Calculations on tetragonal Cu2SiS4 (No. 121) (constrained to the Cu2SiSe4 lattice) with DFT-PBEsol yield a density of electronic states g(E) within roughly 0.2 eV on either side of the Fermi level of 1.012 states/eV per atom. Calculations on MnNi14Sn (P4/mmm) with MACE-MPA-0 (machine-learned potential) yield a ΔHf of -0.05 eV per atom. With hybrid DFT (HSE06), we obtain for tetragonal Ca5Tl4Sn (No. 123) a density of electronic states g(E) within roughly 0.2 eV on either side of the Fermi level of 0.442 states/eV per atom. Calculations on MgTa2B6 (P6/mmm) with DFT (r2SCAN) yield a volumetric mass density of 9.159 g/cm3, an average nearest-neighbor distance of 1.988 Å, a unit-cell parameter a of 5.318 Å, a lattice parameter c of 3.339 Å and a mean bond length between the Ta site and its 12 nearest neighbours of 2.438 Å. Calculations on NiGeO3 (R32) with r2SCAN+rVV10 yield a computed bandgap energy of 1.96 eV. Calculations on monoclinic Ba2Zn4Si3GeO14 (No. 6) with hybrid DFT (HSE06) yield a computed bandgap energy of 5.05 eV. Calculations on tetragonal WSb2 (No. 140) with DFT-PBEsol yield an atomic volume of 20.6 Å³ per atom. With DFT (LDA), we obtain for wurtzite ZnPo (under biaxial strain of +1% in the (0001) plane) a computed bandgap energy of 0.00 eV. With optB88-vdW, we obtain for trigonal MgCdHg2Se4 (No. 156) (under biaxial strain of -3% in the (0001) plane) a computed bandgap energy of 0.00 eV. Calculations on tetragonal CoAg6Al (No. 123) (+2.25% (001) biaxial strain, out-of-plane dimension fixed) with DFT-PBEsol yield a density of electronic states g(E) within roughly 0.4 eV on either side of the Fermi level of 0.625 states/eV per atom, a maximum local spin moment of 1.726 μ_B, a total energy per atom referenced to zero strain of 12.12 meV per atom and a direction-averaged in-plane stress σip (positive for tension) of 5.241 GPa. Calculations on Ag5Al4 (P-1) (-0.75% uniaxial strain along [001]) with DFT (r2SCAN) yield a unit-cell parameter a of 5.025 Å, a cell parameter along the b axis of 5.023 Å, a lattice parameter c of 6.900 Å, a volumetric mass density of 7.300 g/cm3, an average nearest-neighbor distance of 2.725 Å and a minimum distance from Ag to its nearest neighbors of 2.715 Å. With r2SCAN+D3(BJ), we obtain for C18H12P4 (P-1) (remark: doubtful) a harmonic mean of the directional hole effective masses of 2.716 m0. With DFT (r2SCAN), we obtain for rutile IrO2 (+6.75% shear deformation between [110] and [001]) a density of electronic states g(E) within roughly 0.2 eV on either side of the Fermi level of 0.481 states/eV per atom, a total energy per atom referenced to zero strain of 17.64 meV per atom and a shear stress of 7.871 GPa. Calculations on rhombohedral Pb3Sn2SSe4 (No. 160) (under biaxial strain of -1.5% in the (0001) plane) with MACE-MPA-0 (machine-learned potential) yield a total energy per atom referenced to zero strain of 2.250 meV per atom and a direction-averaged in-plane stress σip (positive for tension) of -0.833 GPa. With PET-OMat-S (machine-learned potential), we obtain for tetragonal U2RhIn8 (No. 123) (remark: not the ground state) a ΔHf of -0.15 eV per atom. Calculations on orthorhombic PdTa2O6 (No. 65) with PBEsol+DMFT yield a largest local d moment surviving at long times in the paramagnet of 1.553 μ_B and a highest instantaneous on-site magnetic moment of the d electrons of 1.681 μ_B. With DFT (r2SCAN), we obtain for Ti2O (P42/mnm) (on the lattice of Zr2O) a mean bond length between the Ti site and its 3 nearest neighbours of 2.286 Å. With MACE-MPA-0 (machine-learned potential), we obtain for rhombohedral Nb2NiAl3 (No. 166) an atomic volume of 15.1 Å³ per atom. Calculations on orthorhombic C3Si (No. 44) with OFR2 yield a density of electronic states g(E) within roughly 0.2 eV on either side of the Fermi level of 0.163 states/eV per atom. With hybrid DFT (HSE06), we obtain for orthorhombic CoNiAgCu (No. 25) (under uniaxial strain of +1% in the [001] direction, other dimensions fixed) a computed bandgap energy of 0.00 eV. With DFT-PBEsol, we obtain for monoclinic NaInAs (No. 12) a lowest q = 0 optical phonon frequency ν_opt (minus sign if imaginary) of 61.81 cm-1. With CHGNet 0.3.0 (machine-learned potential), we obtain for orthorhombic KTaO3 (No. 62) (P = 3 GPa) an atomic volume of 15.1 Å³ per atom. Experimentally, KTaO3 (Pm-3m) at ambient pressure has a volume of 12.69 Å³/atom (298 K, diffraction). Calculations on triclinic C2H7ClN4O4Se (No. 2) with HSE06+D3 yield an atomic volume of 11.0 Å³ per atom. With r2SCAN+D3(BJ), we obtain for rhombohedral ScSiSe3 (No. 148) a ΔHf of -1.23 eV per atom. Calculations on TiPtNi2Ge2 (P4mm) with DFT-PBEsol yield an atomic volume of 13.6 Å³ per atom. Calculations on UAs (Fm-3m) with DFT (r2SCAN) yield a magnetization M of 1.38 μ_B/atom. With DFT-PBEsol, we obtain for Mg3AuIn2 (P4/mmm) an incompressibility of 55 GPa. Calculations on In2Al3N3P2 (R3m) (-3% uniaxial strain along [0001]) with DFT (r2SCAN) yield an atomic volume of 15.7 Å³ per atom. Calculations on rhombohedral Ba3La3InO9 (No. 146) with hybrid DFT (HSE06) yield a computed direct band gap of 4.250 eV. With DFT (r2SCAN), we obtain for rhombohedral Ti2VNi3 (No. 166) an atomic volume of 12.9 Å³ per atom. With DFT (LDA), we obtain for tetragonal IrPtAg2Al4 (No. 99) ([100] axis strained uniaxially by -1.5%) a computed bandgap energy of 0.00 eV. Calculations on orthorhombic Ca4Ga3Ge (No. 25) with SevenNet-0 (machine-learned potential) (remark: without LO-TO splitting) yield a highest-frequency Γ mode without LO–TO splitting of 169 cm-1.